Calculated properties

With r²SCAN, we obtain for rhombohedral FeCoPd$_5$ in R3m a net spin moment of 0.97 μ_B/atom.

Calculations on monoclinic Ni$_5$Co$_2$Ag$_4$ in Cm with GGA-PBEsol yield a net spin moment of 0.56 μ_B/atom.

With PBEsol+SOC, we obtain for rhombohedral Gd$_2$C in R-3m a net spin moment of 5.06 μ_B/atom. Measurements on it find a saturation moment per atom of 5.2 μB (anti-CdCl2-type layered rhombohedral, single crystal, 2 K, vibrating sample magnetometry).

Calculations on tetragonal W$_2$CoPtNi$_2$ in P4mm with GGA-PBEsol yield a net spin moment of 0.19 μ_B/atom.

Calculations on cubic LiMn$_3$C in Pm-3m with GGA-PBEsol yield a net spin moment of 1.20 μ_B/atom.

Calculations on CaReF6 in R-3m with GGA-PBEsol yield a net spin moment of 0.38 μ_B/atom.

With HSE06, we obtain for rhombohedral KRuBi$_2$O$_6$ in R3 a net spin moment of 0.30 μ_B/atom.

Calculations on CsCrS2O8 in P-3 with PBEsol+U+SOC yield a net spin moment of 0.25 μ_B/atom. Experiment gives it a saturation moment per atom of 0.25 μB (powder, 1.8 K, magnetisation against field).

Calculations on Co4Ni5In in P4/mmm with r²SCAN yield a net spin moment of 1.08 μ_B/atom.

Calculations on trigonal NbMo$_3$Se$_5$Te$_3$ in P3m1 with r2SCAN+D3(BJ) yield a net spin moment of 0.07 μ_B/atom.

Calculations on V2Pt2Se5Te3 in P3m1 (on the lattice of Ta2Pt2Se5Te3) with rVV10 yield a net spin moment of 0.20 μ_B/atom.

Calculations on tetragonal Co$_2$PtPd in P4/mmm (+1% uniaxial strain along [001], other dimensions held) with GGA-PBEsol yield a net spin moment of 1.11 μ_B/atom.

With LDA, we obtain for Mg2Co2Sn in P4/mbm a net spin moment of 0.17 μ_B/atom.

With r²SCAN, we obtain for CaCoNiGe2 in I-4m2 (-2% biaxial strain in the (001) plane) a net spin moment of 0.20 μ_B/atom.

Calculations on tetragonal Gd$_2$CuO$_4$ in I4/mmm with OFR2 yield a net spin moment of 2.00 μ_B/atom.

Calculations on hexagonal NbMnAl in P6$_3$/mmc (spins alternating (0001) planes) with GGA-PBEsol yield a net spin moment of 0.00 μ_B/atom.

Calculations on triclinic CuGe$_2$O$_5$ in P-1 with HSE06 yield a net spin moment of 0.12 μ_B/atom.

With SOGGA11, we obtain for paramontroseite VO$_2$ (-2.4% biaxial strain in the (010) plane, other dimensions held) a net spin moment of 0.33 μ_B/atom.

Calculations on FeCo2Ga4 in I4/mmm (-2.4% biaxial strain in the (001) plane) with GGA-PBEsol yield a net spin moment of 0.00 μ_B/atom.

Calculations on hexagonal Mn$_2$Fe$_3$Ge in P6$_3$/mmc with GGA-PBEsol yield a net spin moment of 1.75 μ_B/atom.

Calculations on CrC in Fm-3m with AM05 yield a net spin moment of 0.26 μ_B/atom.

Calculations on NiVO4 in Imma (+2.4% biaxial strain in the (001) plane) with r²SCAN yield a net spin moment of 0.17 μ_B/atom.

Calculations on orthorhombic Fe$_{12}$GaGe$_3$ in Imm2 (spins ferromagnetic) with GGA-PBEsol yield a net spin moment of 1.55 μ_B/atom.

Calculations on TmCsTe2 in R-3m with HSE06 yield a net spin moment of 0.50 μ_B/atom.